Q: What does PBEsol give for CaPtAl [P4/nmm]?
A: The average volume per atom is 21 Å3/atom.
Experimentally, CaPtAl (Pnma) has a volume of 19.82 Å³/atom (293 K, diffraction).

Q: What does r2SCAN give for La2Co3RhPt6 [C2/m] (remark: not the ground state)?
A: The average volume per atom is 18 Å3/atom.

Task: estimate the vdW-DF3-opt2 result for the (110) facet of Pt2Pd3Cu [P4/mmm] (7.8 Å thick).
Answer: density of states within about 0.2 eV of the Fermi energy 1.507 states/eV per atom

Task: estimate the r2SCAN result for Fe_Mo in Mo4MnB2Si [Fmmm] (1 out of 16) (remark: not the ground state).
Answer: density of states within about 0.4 eV of the Fermi energy 0.528 states/eV per atom, electron spin polarization in an energy window around E_F 17.11 %, cell spin magnetic moment 13.46 μ_B and highest spin magnetic moment among all atomic sites 2.769 μ_B

Q: What does r2SCAN give for the (001) surface of YRu4P2 [P42/mnm] (5.6 Å film)?
A: The density of states within about 0.2 eV of the Fermi energy is 1.092 states/eV per atom.

Q: What does rVV10 give for a sheet of MgMn2O8 [P-3m1] (1 layer)?
A: The cleavage energy is 0.3 J/m².

Q: What does MS1 give for the (110) facet of super-Cmcm indium antimonide (8.7 Å thick) (remark: doubtful: the cells may differ in a second way, such as a distortion that only some of them made, so their differences needn't come from the stated change)?
A: The WF is 4.4 eV.
Measurements on InSb (F-43m) find a work function of 4.75 eV (single crystal, (110) face, n-type).

Task: estimate the LDA result for Re substituting for Ga (site 2 of 2) in gamma-GaSe [R3m] (7.14% Re).
Answer: theoretical maximum bandgap in the neighbourhood of the Fermi energy 0.346 eV and theoretical energy of the lowest unoccupied state relative to the highest occupied state 0.346 eV
In the lab, undoped GaSe (R3m) shows a band gap of 2.0 eV.

Q: What does HSE06 give for the (110) facet of Ta2MnFe [P4/mmm] (6.4 Å thick)?
A: The theoretical band gap E_g is 0.0 eV.

Task: estimate the r2SCAN result for Sb_Sn in SnGe4 [Imma] (1 out of 6).
Answer: cell parameter a 4.155 Å, cell parameter along the b axis 4.158 Å, cell parameter along the c axis 29.45 Å, mean distance between the dopant and its 4 nearest neighbours 2.662 Å and ΔV_atom/V_atom 1.014 %

Task: estimate the r2SCAN result for the (100) facet of lanthanum monogermanide [Cmcm] (9.1 Å thick).
Answer: density of states within about 0.2 eV of the Fermi energy 0.810 states/eV per atom

Task: estimate the OFR2 result for Mo4Cr3 [Cmmm].
Answer: density of states within about 0.4 eV of the Fermi energy 0.963 states/eV per atom

Q: What does r2SCAN give for a sheet of NbSnS4 [C2/m] (2-layer slab)?
A: The density of states within about 0.2 eV of the Fermi energy is 0.438 states/eV per atom.

Q: What does TM give for Si_Fe (next to 8 Fe) in D03 Fe3Ga (doped with 16.7% silicon)?
A: The density of states within about 0.4 eV of the Fermi energy is 0.742 states/eV per atom, the electron spin polarization in an energy window around E_F is 28.09 %, the cell spin magnetic moment is 2.499 μ_B and the highest spin magnetic moment among all atomic sites is 2.295 μ_B.

Task: estimate the HISS result for the (100) surface of SrAg2Zn2 [P4/nmm] (4.5 Å film) (remark: doubtful).
Answer: density of states within about 0.2 eV of the Fermi energy 0.387 states/eV per atom

Task: estimate the HSE06 result for Tl8S2TeSe [P-1] (remark: doubtful: it relaxed to a cell whose proportions differ from the given one's by over 8%).
Answer: E_form -0.4 eV atom⁻¹